First-principles data

Task: estimate the r²SCAN+rVV10 result for NaY2Ru (Fm-3m).
Answer: density 5.61 g/cm^3, decomposition energy ΔEd (compound minus competing phases) 267 meV per atom, cohesive energy 4.09 eV per atom and DOS at EF 0.88 per eV per atom

Q: What does our DFT code (r²SCAN) give for GaSe (dopant: N, doping density: 10^17.5/cm³, growth: 600 °C at anion share 0)?
A: The log₁₀ of the hole density in cm⁻³ is 16.23, the acceptor energy level is 0.236 eV, the common logarithm of the compensating charge per cubic centimetre is 15.43 and the thermodynamic supersaturation is 0.984 eV.

Task: estimate the r²SCAN result for Mg3Co2O6 (C2/m).
Answer: density 4.74 g/cm^3, decomposition energy ΔEd (compound minus competing phases) 138 meV per atom and cohesive energy 4.99 eV per atom

Q: What does HSE06+D3 give for ordered Ga0.5Al0.5Se (R3m)?
A: The theoretical energy band gap is 1.74 eV.

Task: estimate the r²SCAN+rVV10 result for YPd2Sn (Fm-3m).
Answer: net spin moment 0.00 μB per atom

Task: estimate the r²SCAN result for 2H-CuInO2.
Answer: E_form -1.33 eV per atom

Task: estimate the r²SCAN result for UAsTe (P4/nmm) (remark: the magnetic order is undecided).
Answer: net spin moment 0.85 μB per atom
Experiment gives UAsTe (I4/mmm) a saturation moment per atom of 0.43 μB (magnetization).

Task: estimate the Quantum ESPRESSO (PBE) result for a 10 µm thick, 2×10¹⁶ cm⁻³ doped wurtzite AlGaN2 drift region.
Answer: breakdown voltage 1300 V, log₁₀ tunnelling current density at breakdown -4.00 A/cm² and e⁻ drift velocity at breakdown 0.958 10⁷ cm/s

Q: What does VASP (PBEsol) give for WS2 (dopant: As, doping density: 10^18/cm³, growth: 600 °C at anion share 0.1)?
A: The log₁₀ of the hole density in cm⁻³ is 17.55 and the thermodynamic supersaturation is -0.256 eV.

Q: What does evGW0 give for Sr2TiGeO6 (Fm-3m)?
A: The theoretical energy band gap is 5.34 eV.

Task: estimate the PBE result for TaC on 2.5 nm HfO2 and 0.5 nm SiO2, oxygen plane with 3 N, contact plane with 4 Nb.
Answer: interfacial separation energy 6.45 J/m2

Q: What does the study of adsorption in HSE06 (starting from r²SCAN's structures) give for the (001) surface of Cd2ZnTeO6 (P21/c)?
A: The ΔE_H* (HSE06) is 0.02 eV.